At the PBEsol level, a neutral O vacancy defect (4-fold site) in ordered Sn0.5Si0.5O2 (space group Cmmm, #65) (24 atoms/cell) shows an average nearest-neighbor outward relaxation at the defect site of -0.216 Å and a max. displacement of host atoms of 0.824 Å.
At the PBE level, the ordered Zr1.5Ti0.5N(010) surface (space group Amm2, #38) (7.7 Å slab) shows a surface formation energy of 2.14 J/m^2.
According to HSE06, a (001) film of TiO2 (thickness ≈ 9 Å, Se substituted for the outermost O) has a VBM depth below vacuum of 7.27 eV.
According to PBEsol, S (space group Pm-3m, #221) has a cell volume per atom of 16.3 Å³ per atom. As measured, S (Fddd) has a volume of 25.76 Å³/atom (298 K, diffraction).
At the PBEsol level, Hf4Zr6AlVN12 (space group C2, #5) shows a D(E) averaged from about 0.4 eV below to about 0.4 eV above EF of 0.342 states/eV per atom, a spin polarization ratio near the Fermi energy of 10.67 % and a mixing enthalpy with respect to C2 Hf2Zr3VN6 and C2 Hf2Zr3AlN6 of 4.240 meV atom⁻¹.
At the PBEsol level, PbSi5C6 (space group P3m1, #156) shows an a-axis length of 3.175 Å and a lattice parameter c of 15.76 Å.
According to PBE, the (001) surface of NaLuO2 (space group I41/amd) (10.1 Å film) has an E_vac − E_CBM of 1.47 eV.
At the LDA level, the (11-20) surface of wurtzite SiGe (space group P63mc) (5.9 Å film, hydrogen-capped) shows a calculated energy band gap of 2.14 eV. Measurements on Si0.5Ge0.5 (alloy, amorphous) find an optical gap of 1.45 eV (film, hydrogenated a-Si,Ge:H, about 50 at.% Ge, glow discharge, Tauc plot).